Simulation summary

formula	symmetry	case	measured	theory	remark	result
Cu2 S3 Si1 (010) surface	Fdd2, no. 43	16.5 Å thick film	bulk Cu2 S3 Si1 (Cc): band gap = 2.56 eV (powder)	PBEsol	-	calculated Eg (direct) 1.091 eV
Mg2Zn4S5Te	P3	In substituting for Mg (4-fold site), 1 in 6	-	TASK	-	M_tot per cell 1 μ_B; highest spin moment of any atom 0.248 μ_B
Os1 Si3 Th1	I4mm, no. 107	Ge_Si (5-fold site), 16.7% Ge substitution	-	PBEsol	-	average DOS within approximately ±0.4 eV of the Fermi level 0.390 states/eV per atom
ordered InP0.4As0.2Sb0.4 (100) surface	Imm2, no. 44	8.7 Å thick film	-	r2SCAN	-	surface energy γ 0.52 J m⁻²
Fe4 Mn3 (110) surface	C2/m, no. 12	7.6 Å thick film	-	HISS	doubtful: it includes the strain energy of another functional's geometry	surface energy γ 2.21 J m⁻²
Ca1 O4 Y1 (010) surface	Cm, no. 8	5.6 Å thick film	-	PBEsol	-	surface energy γ 0.99 J m⁻²
fluorite CaF2 (311) surface	-	4.9 Å thick film	CaF2 (Fm-3m): surface energy = 0.45 J/m² (experimental)	HSE06	-	surface energy γ 1.02 J m⁻²
ordered ZnS0.25Te0.75	Amm2, no. 38	Te_Zn^0 (next to 1 S and 3 Te), supercell size: 32 atoms	-	HSE06	-	calculated widest gap in the density of states around EF 1.308 eV; calculated ε(lowest unoccupied) − ε(highest occupied) 1.308 eV